{"formula": "Hf2B3C", "sg": "Imm2, #44", "case": "on the lattice of Y2B3C", "xc": "HSE06", "calculated electronic band gap [eV]": 0.0}
{"formula": "CuZnIn2", "sg": "P63/mmc", "case": "on the lattice of IrZnIn2", "xc": "PBEsol", "calculated electronic band gap [eV]": 0.0}
{"formula": "Ga4Te3Se", "sg": "Pm, #6", "case": "+3% shear strain between [100] and [010]", "xc": "PET-OMat-S+D3(BJ) (machine-learned potential)", "energy difference ΔE with respect to the unstrained lattice [meV per atom]": 2.026, "shearing stress [GPa]": 0.782}
{"formula": "Si3Sb4", "sg": "Fd-3m, #227", "xc": "SCAN", "volume [A^3/atom]": 26}
{"formula": "Li2Hg2PSb", "sg": "R3m, #160", "xc": "HSE06", "formation enthalpy [eV per atom]": -0.3}
{"formula": "SrCdO2", "sg": "Pnma, #62", "xc": "r2SCAN+D3(BJ)-ATM", "calculated electronic band gap [eV]": 1.2}
{"formula": "AuCuGa2O4", "sg": "P-6m2, #187", "case": "on the lattice of AgCuGa2O4", "xc": "PBEsol", "lowest ω_opt(Γ) (< 0 if imaginary) [1/cm]": 50.75}
{"formula": "La2AsSe", "sg": "Pmmn, #59", "xc": "PET-OMAD-S (machine-learned potential)", "volume [A^3/atom]": 28}
{"formula": "Ti3Ta6Mo2W", "sg": "Immm, #71", "xc": "HSE06", "calculated electronic band gap [eV]": 0.0}
{"formula": "RbKCaH4", "sg": "I4mm", "xc": "HSE06", "c33 [GPa]": 36.89, "c44 [GPa]": 12.14, "polycrystalline Poisson's ratio ν (Hill average)": 0.210, "polycrystalline longitudinal sound velocity [km s⁻¹]": 4.397, "transverse wave speed c_T in a polycrystalline solid [km s⁻¹]": 2.664, "Debye temperature from elastic constants [K]": 319.9}
{"formula": "SrCaPt2Zn", "sg": "Imm2, #44", "xc": "AM05", "electronic density of states near the Fermi level (within about 0.2 eV) [states/eV per atom]": 0.410}
{"formula": "SrNi2In3", "sg": "P6/mmm, #191", "xc": "WC", "volume [A^3/atom]": 21}
{"formula": "CaMg2CdO4", "sg": "Cmmm", "case": "-3% biaxial strain in the (001) plane", "xc": "HSE06", "calculated minimum vertical band gap [eV]": 4.656}
{"formula": "ZnTeO4", "sg": "P2/c", "case": "at 12 GPa", "xc": "r2SCAN", "remark": "without LO-TO splitting", "maximum zone-center phonon frequency (no LO-TO splitting) [1/cm]": 846}
{"formula": "InAl3AsSb3", "sg": "Amm2, #38", "xc": "PBEsol", "polycrystalline longitudinal sound velocity [km s⁻¹]": 4.478, "transverse wave speed c_T in a polycrystalline solid [km s⁻¹]": 2.483, "Debye temperature from elastic constants [K]": 268.7}
{"formula": "WMoS4", "sg": "P-6m2, #187", "case": "+1.5% biaxial strain in the (0001) plane", "xc": "N12-SX", "calculated electronic band gap [eV]": 1.0, "experiment": "unstrained WMoS4 (alloy, P63/mmc): band gap = 1.4 eV (photoluminescence at ambient conditions)"}
{"formula": "Ti2V2CN3", "sg": "Cmmm, #65", "xc": "r2SCAN+rVV10", "volume [A^3/atom]": 9}
{"formula": "Nb2NiSi2", "sg": "P4/mbm, #127", "xc": "LDA", "calculated electronic band gap [eV]": 0.0}
{"formula": "LaLuCo2Si2", "sg": "Imma, #74", "case": "-2.4% uniaxial strain along [100]", "xc": "r2SCAN", "volume [A^3/atom]": 18}
{"formula": "CoSiN2", "sg": "P6_3/mmc, #194", "xc": "HSE06", "formation enthalpy [eV per atom]": 0.4}
{"formula": "PtAuAgIn", "sg": "P4_2/mmc, #131", "xc": "OFR2", "calculated electronic band gap [eV]": 0.0}
{"formula": "In2Al5As7", "sg": "I-4m2, #119", "xc": "PBEsol", "CBM effective mass [m0]": 0.08}
{"formula": "Cd4Zn3Te7", "sg": "R3m, #160", "xc": "Stillinger-Weber (force field)", "bulk modulus B [GPa]": 48}
{"formula": "Ca2HfTiSb4", "sg": "P2/m, #10", "xc": "HSE06", "volume [A^3/atom]": 27}